DFT results

| Compound | Space group | Case | Theory | Remark | Result | measured |
|---|---|---|---|---|---|---|
| Sc3Rh2In3 | P-62m, No. 189 | point defect Zn_In, 1 in 9 | rev-vdW-DF2 | - | DOS near EF (about ±0.4 eV) 0.633 states/eV per atom | - |
| IrGe4 | P3121 | Sc substituting for Ir, 11.1% Sc | HSE06 | doubtful: the cell isn't fully relaxed | DOS near EF (about ±0.4 eV) 0.209 states/eV per atom | - |
| La2Ni4AuSb3 | P-4m2, No. 115 | point defect Cd_Au, 1 in 4 | WC | - | DOS near EF (about ±0.4 eV) 0.591 states/eV per atom | - |
| tellurium(VI) oxide | R-3c, No. 167 | - | SG4 | - | theoretical widest band gap in the vicinity of the Fermi level 1.344 eV; theoretical E_gap (HOMO-LUMO) 1.344 eV | band gap = 3.25 eV (VF3-type rhombohedral (phase I, beta-TeO3), powder) |
| InAl3P3As | Cm | (010) surface, 7.9 Å film | N12-SX | - | electron affinity (EA) 3.9 eV | - |
| PbO2 | Pnma | Sn substituting for Pb, 1 in 8 | OFR2 | - | DOS near EF (about ±0.4 eV) 0.503 states/eV per atom | - |
| Ni3Fe | P4/nmm, No. 129 | (100)-oriented surface, 6.1 Å film | PBEsol | - | work function Φ 4.5 eV | - |
| BaCaS2 | P63/mmc | (11-20) surface, 10.4 Å film | PBEsol | - | surface energy σ 0.7 J m-2 | - |
| LaAu10Ag2 | P-1, No. 2 | neutral point defect H_i, 26-atom cell | HSE06 | - | DOS near EF (about ±0.4 eV) 0.254 states/eV per atom | - |
| FeRh2Al3 | P4/mmm, No. 123 | (110)-oriented surface, 4.1 Å film | HISS | - | magnetic moment per atom 0.4 μB/atom | - |
| Zn8S3Se4Te | Pm, No. 6 | neutral point defect V_Zn (site 8 of 8), 32-atom cell | HSE06 | doubtful: a missing or small moment may come from starting with too little spin, or none | theoretical widest band gap in the vicinity of the Fermi level 2.124 eV; theoretical E_gap (HOMO-LUMO) 0.000 eV | - |
| MgZrPtPd | F-43m, No. 216 | neutral point defect Pd_Zr, 32-atom cell, from the pure elements | HSE06 | doubtful: it includes the strain energy of another functional's geometry | energy of formation 1.1 eV | - |
| Pb5SnS4Se2 | P-3m1 | - | PET-OMat-S (machine-learned potential) | - | heat of formation -0.5 eV/atom | - |
| SrCaSeS3 | Aem2, No. 39 | - | WC | doubtful: it includes the strain energy of another functional's geometry | heat of formation -1.4 eV/atom | - |
| Ti2AlN | P6_3/mmc, No. 194 | point defect Co_Al, 1 in 8 | r2SCAN | - | DOS near EF (about ±0.4 eV) 0.456 states/eV per atom | - |
| MnCo5Ga4 | P4/mmm, No. 123 | (110)-oriented surface, 8.0 Å film | PBEsol | - | magnetic moment per atom 0.4 μB/atom | - |
| WMo2ReSe8 | Pm, No. 6 | two-dimensional crystal, 3 layers | rVV10 | - | work function Φ 4.0 eV | - |
| Ta3Mo4 | R-3m, No. 166 | - | PET-MAD-S 1.6 (machine-learned potential) | - | volume per atom 17 Å^3/atom | - |
| Ti4Nb2CN5 | C2/m | - | PBEsol | - | DOS near EF (about ±0.4 eV) 0.401 states/eV per atom | - |
| Sc8As4S3 | C2/m, No. 12 | - | r2SCAN | - | DOS near EF (about ±0.4 eV) 0.420 states/eV per atom | - |
| GeSbTe3 | C2/m, No. 12 | - | r2SCAN | - | theoretical VBM–CBM gap 0.0 eV | - |
| CsRbIn2As2O | Cm, No. 8 | - | r2SCAN | - | volume per atom 29 Å^3/atom | - |
| FeAl2 | P4/mmm, No. 123 | - | PBEsol | - | lattice parameter a 4.138 Å; cell length c 2.611 Å | - |
| TiAl2 | Pmmn | (010) surface, 7.5 Å film | r2SCAN | - | work function Φ 4.0 eV | - |
| HfZrSe2Te2 | P-3m1, No. 164 | neutral point defect Hf_Zr, 48-atom cell | optB88-vdW | - | DOS near EF (about ±0.4 eV) 0.193 states/eV per atom | - |
| Ta2WMoSe8 | P3m1, No. 156 | point defect I_Se (site 1 of 8), 1 in 24 | optB88-vdW | - | DOS near EF (about ±0.4 eV) 0.340 states/eV per atom | - |
| Mg3Pd | P63cm | neutral Mg vacancy (site 2 of 4), 24-atom cell | r2SCAN | - | DOS near EF (about ±0.4 eV) 0.419 states/eV per atom | - |
| Ta2W3S5Se5 | Cm, No. 8 | point defect P_Se (site 1 of 5), 1 in 15 | rVV10 | - | substitution energy 1.1 eV | - |
| Hf2TiS6 | - | neutral S vacancy in a sheet, 36-atom cell, from the pure elements | r2SCAN | - | energy of formation 2.7 eV | - |
| YTaN2O | Pmc21 | - | r2SCAN | - | heat of formation -2.2 eV/atom | - |
| Ge5Si3C6 | Cm, No. 8 | point defect Bi_Ge (site 4 of 5), 1 in 15 | GFN1-xTB (tight binding) | - | DOS near EF (about ±0.4 eV) 0.146 states/eV per atom | - |
| In5GaP6 | P1 | Si substituting for P (site 2 of 3), 1 in 18 | r2SCAN+SOC | - | substitution energy 1.9 eV | - |